Simulation summary

We ran phonons alone in PBEsol, with the spins held in order, at 300 K on tetragonal AlMn6Si (space group P4/mmm) (remark: relaxed again to a volume 9% smaller than its try's) and found that its phonon-limited mean free path of electrons at 300 K is 3.5 nm and its phonon-limited resistivity at 300 K is 46.27 μΩ cm.

When monoclinic CrS3Si (space group C2/m) (temperature: 300) is calculated with r2SCAN+rVV10 (remark: without scattering by spins), the lattice thermal conductivity in its best direction at 300 K by the Boltzmann equation in r2SCAN is 49.24 W/(m K), the mean lattice thermal conductivity with one isotope of each element at 300 K by the Boltzmann equation in r2SCAN is 33.57 W/(m K), the lattice thermal conductivity along a at 300 K by the Boltzmann equation in r2SCAN is 49.24 W/(m K), the lattice thermal conductivity along b at 300 K by the Boltzmann equation in r2SCAN is 46.62 W/(m K) and the lattice thermal conductivity along c at 300 K by the Boltzmann equation in r2SCAN is 7.20 W/(m K).

When rhombohedral CaO3Sn (space group R-3) (temperature: 500) is calculated with r2SCAN meta-GGA, the lattice thermal conductivity along c at 500 K by the Boltzmann equation in r2SCAN is 5.23 W/(m K).

When cubic HfMo2Ta (space group Fm-3m) is calculated with r2SCAN meta-GGA, the volume is 17.3 Å³/atom.

When orthorhombic AlCu2GaSe4 (space group P222_1) is calculated with r2SCAN meta-GGA, the calculated band gap is 0.95 eV. Experimentally, CuAl0.5Ga0.5Se2 (alloy) has a band gap of 2.21 eV (single crystal, 10 K, from A exciton series, wavelength-modulated reflectivity).

We ran r2SCAN meta-GGA on orthorhombic OPb (space group Ibam) and found that its volume is 20.7 Å³/atom. In the lab, OPb (P4/nmm) shows a volume of 19.88 Å³/atom (300 K, diffraction).

We ran r2SCAN meta-GGA on monoclinic GaGe3Ti2 (space group C2) and found that its volume is 15.9 Å³/atom.

When orthorhombic Fe10MnSb10Ta9 (space group Pmm2) is calculated with r2SCAN meta-GGA (remark: the magnetic order is undecided), the largest atomic moment is 3.11 μB, the magnetisation is 0.05 T, the size of the spin polarisation at Fermi level is 94 % and the lead of parallel spins over the best other order is -73 meV per magnetic atom.

When Zn2SnSeSCl4 (space group Pcca) is calculated with r2SCAN+rVV10, the shear modulus is 12 GPa and the Young's modulus is 30 GPa.

When tetragonal Nb2SnTa (space group P4_2/mmc) (spin-orbit: if heavy) is calculated with Eliashberg theory (on r2SCAN's linear response, with PBEsol's spin-orbit correction), the superconducting temperature by isotropic Eliashberg theory in r2SCAN, with any correction for spin-orbit coupling is 13.3 K, the superconducting temperature by anisotropic Eliashberg theory in r2SCAN, with any correction for spin-orbit coupling is 14.4 K, the electron-phonon coupling λ is 1.28, the logarithmic mean energy of the phonons that couple is 12.7 meV, the Sommerfeld coefficient γ in r2SCAN, with any correction for spin-orbit coupling is 24.20 mJ/(mol K²) and the London penetration depth without defects in r2SCAN, with any correction for spin-orbit coupling is 91 nm.

We ran r2SCAN meta-GGA on Sc2Se3 (space group R-3c) and found that its magnetic moment is 0.00 μB/atom.

When the (11-22) facet of hexagonal Ti2Zr (space group P6/mmm) is calculated with r2SCAN meta-GGA, the surface energy is 1.91 J/m2.